{"formula": "Sc6NiPt3Cu6", "sg": "No. 174", "case": "P = 6 GPa", "xc": "DFT-PBEsol", "electronic density of states near the Fermi level (within about 0.4 eV) [states/eV per atom]": 0.681}
{"formula": "ordered SnS1.2Te0.8", "sg": "No. 156", "xc": "rev-vdW-DF2", "electronic density of states near the Fermi level (within about 0.4 eV) [states/eV per atom]": 0.415}
{"formula": "PtMoO4", "sg": "No. 2", "xc": "DFT (r2SCAN)", "electronic density of states near the Fermi level (within about 0.4 eV) [states/eV per atom]": 0.302, "total-energy difference E − E(ordered P2/c) [meV/atom]": 19.35}
{"formula": "Pd5PtSn8", "sg": "P2/m", "xc": "DFT (r2SCAN)", "electronic density of states near the Fermi level (within about 0.4 eV) [states/eV per atom]": 0.339}
{"formula": "Cr3AlN2", "sg": "P63/mmc", "case": "on the lattice of Ti3AlN2", "xc": "DFT (LDA)", "electronic density of states near the Fermi level (within about 0.4 eV) [states/eV per atom]": 1.041, "near-E_F spin polarization [%]": 38.45, "highest spin moment of any atom [μ_B]": 2.218}
{"formula": "Au12Bi3Sb", "sg": "No. 42", "xc": "TM", "electronic density of states near the Fermi level (within about 0.4 eV) [states/eV per atom]": 0.374}
{"formula": "In2Se", "sg": "No. 58", "xc": "DFT-PBEsol", "electronic density of states near the Fermi level (within about 0.4 eV) [states/eV per atom]": 0.308}
{"formula": "BaGa6", "sg": "No. 63", "xc": "DFT (LDA)", "electronic density of states near the Fermi level (within about 0.4 eV) [states/eV per atom]": 0.332}
{"formula": "Pt3SnSb2", "sg": "No. 63", "xc": "r2SCAN+rVV10+SOC", "electronic density of states near the Fermi level (within about 0.4 eV) [states/eV per atom]": 0.411}
{"formula": "Ti10ON", "sg": "No. 2", "xc": "hybrid DFT (HSE06)", "electronic density of states near the Fermi level (within about 0.4 eV) [states/eV per atom]": 0.458}
{"formula": "L10 PtFe", "sg": "No. 123", "case": "+1.6% biaxial strain parallel to (001), zero out-of-plane strain", "xc": "r2SCAN+rVV10", "remark": "not the ground state", "electronic density of states near the Fermi level (within about 0.4 eV) [states/eV per atom]": 0.875, "highest spin moment of any atom [μ_B]": 3.362, "energy difference ΔE with respect to the unstrained lattice [meV/atom]": 9.892, "half-trace of the in-plane stress tensor (compression negative) [GPa]": 6.989, "expt.": "PtFe (P4/mmm): ordered moment = 2.8 μB (for Fe, by neutron diffraction, on a bulk sample)"}
{"formula": "Zr2Sn3Se10", "sg": "No. 12", "case": "+0.8% strain applied along the [010] axis", "xc": "DFT (LDA)", "electronic density of states near the Fermi level (within about 0.4 eV) [states/eV per atom]": 0.168, "energy difference ΔE with respect to the unstrained lattice [meV/atom]": 0.493, "uniaxial stress (tension positive) [GPa]": 0.788}
{"formula": "ZrTaMo2S8", "sg": "No. 25", "case": "(010) biaxial strain, ε = +1%", "xc": "MS-PBEl", "electronic density of states near the Fermi level (within about 0.4 eV) [states/eV per atom]": 0.493}
{"formula": "La3MnFeSb3O14", "sg": "No. 166", "xc": "DFT (r2SCAN)", "electronic density of states near the Fermi level (within about 0.4 eV) [states/eV per atom]": 0.134, "near-E_F spin polarization [%]": -95.14, "highest spin moment of any atom [μ_B]": 4.524}
{"formula": "Ni7AuSn8", "sg": "No. 164", "xc": "DFT (LDA)", "electronic density of states near the Fermi level (within about 0.4 eV) [states/eV per atom]": 0.484}
{"formula": "NpCu4Al8", "sg": "I4/mmm", "case": "+3% biaxial strain in the (001) plane", "xc": "DFT-PBEsol", "electronic density of states near the Fermi level (within about 0.4 eV) [states/eV per atom]": 0.687, "near-E_F spin polarization [%]": 54.43, "energy difference ΔE with respect to the unstrained lattice [meV/atom]": 19.36, "half-trace of the in-plane stress tensor (compression negative) [GPa]": 6.420}